Calculated properties

La2Ni3Ge (space group P-6m2), -0.5% biaxial strain in the (0001) plane; r2SCAN meta-GGA; εzz (z normal to the (0001) plane): 0.491 %
Sr2CdCu (space group R3m); MACE-MPA-0 (machine-learned potential); elastic modulus C44: 8.50 GPa; Poisson's ratio (Voigt–Reuss–Hill average): 0.313; isotropic aggregate VP: 2.716 km/s; polycrystalline transverse sound velocity: 1.417 km/s; Debye temperature derived from elastic moduli: 142.3 K
BaCdOS (space group P6_3mc); r2SCAN meta-GGA (remark: doubtful: two programs disagree under PBEsol); hole conductivity effective mass (directional harmonic mean): 1.141 m_e
Rb2CdF2Br2 (space group I4/mmm); SevenNet-0 (machine-learned potential); ΔEf: -2.0 eV atom⁻¹
Y2Pt2Sn (space group Immm); HSE06 hybrid DFT; calculated band gap: 0.0 eV
CrFeF6 (space group R-3); HISS (remark: not the ground state; doubtful); me*: 3.61 m_e
MnCoIrSn (space group Pmmm); OFR2; average volume per atom: 14 Å3/atom
Ti2RhPtSi2 (space group P-6m2); HSE06 hybrid DFT; elastic modulus C33: 233.8 GPa; elastic modulus C44: 38.65 GPa; Poisson's ratio (Voigt–Reuss–Hill average): 0.359; isotropic aggregate VP: 5.723 km/s; polycrystalline transverse sound velocity: 2.682 km/s; Debye temperature derived from elastic moduli: 371.8 K
PdO2 (space group P-3m1); DFT-LDA (remark: doubtful: it relaxed to a cell whose proportions differ from the given one's by over 8%); softest optical mode frequency at q = 0 (negative if unstable): 509.5 1/cm; average ε∞: 11.69; direction-averaged n(0): 3.418
La6Al2O (space group Fm-3m); SevenNet-0 (machine-learned potential); average volume per atom: 28 Å3/atom
In2BiSbS2 (space group Cm), -3% uniaxial strain along [010]; HSE06+D3(BJ) (remark: without LO-TO splitting); top zone-centre optical mode: 288 1/cm
Cs2TiSe3 (space group Cmcm), -2% biaxial strain in the (010) plane; SG4; calculated band gap: 0.6 eV
Cu2PtIn (space group I4/mmm); DFT (PBEsol); softest optical mode frequency at q = 0 (negative if unstable): 89.04 1/cm
Zn2Cd2Se3Te (space group Pm); r2SCAN meta-GGA; calculated lowest direct bandgap: 0.649 eV
Ca3GeO (space group Imma), +1.5% biaxial strain in the (001) plane; HSE06 hybrid DFT; average volume per atom: 22 Å3/atom; vs lab value: unstrained Ca3GeO (Pm-3m): volume 21.14 Å³/atom (diffraction)
Bi2O2Se (space group I4/mmm); HSE06 hybrid DFT (remark: without LO-TO splitting); top zone-centre optical mode: 438 1/cm
CaCdOS (space group P6_3mc); SG4 (remark: without LO-TO splitting); top zone-centre optical mode: 538 1/cm
AsPO2F6 (space group P-1); HSE06+D3(BJ); calculated lowest direct bandgap: 7.371 eV; Voigt–Reuss–Hill shear modulus: 5.65 GPa; Young's modulus (Voigt–Reuss–Hill average): 14.44 GPa; Poisson's ratio (Voigt–Reuss–Hill average): 0.277
InAlTe3 (space group C2/m); RS-DDH; calculated band gap: 0.8 eV
ScZnAlO4 (space group R3m); DFT (PBEsol); direction-averaged n(0): 2.024; refractive index difference ne − no: -0.057
Ti2W (space group I4/mmm), -1.5% biaxial strain in the (001) plane; PBEsol+DMFT; largest long-lived d-shell local moment in the paramagnetic state: 0.194 μB; maximum instantaneous local moment of a d shell: 1.630 μB; quasi-particle mass in units of the bare band mass: 1.152
Hf3ZrGe4 (space group Cm); TM (remark: doubtful: it includes the strain energy of another functional's geometry); ΔEf: -0.8 eV atom⁻¹
CsVSSe2 (space group P-1); N12; D(E) averaged from about 0.4 eV below to about 0.4 eV above EF: 0.359 states/eV per atom; DOS spin polarization near EF: -9.55 %; highest spin moment of any atom: 0.354 μB
Rh3CoGa2 (space group P2/m); r2SCAN meta-GGA; D(E) averaged from about 0.2 eV below to about 0.2 eV above EF: 0.398 states/eV per atom; DOS spin polarization near EF: -58.93 %; highest spin moment of any atom: 2.219 μB